{"compound": "Sr2GaO4", "space_group": "I4/mmm", "method": "SevenNet-0 (machine-learned potential)", "cell volume per atom [Å3/atom]": 14.0}
{"compound": "tetragonal BaHfN2", "space_group": "I-42d, #122", "method": "GGA-PBEsol", "cell volume per atom [Å3/atom]": 18.6}
{"compound": "rhombohedral KErS2", "space_group": "R-3m, #166", "method": "MS-PBEl", "remark": "not the ground state", "cell volume per atom [Å3/atom]": 26.3, "experiment": "volume 25.17 Å³/atom (296 K, diffraction)"}
{"compound": "rhombohedral MgCd2Zn3O6", "space_group": "R3, #146", "method": "r²SCAN", "cell volume per atom [Å3/atom]": 13.1}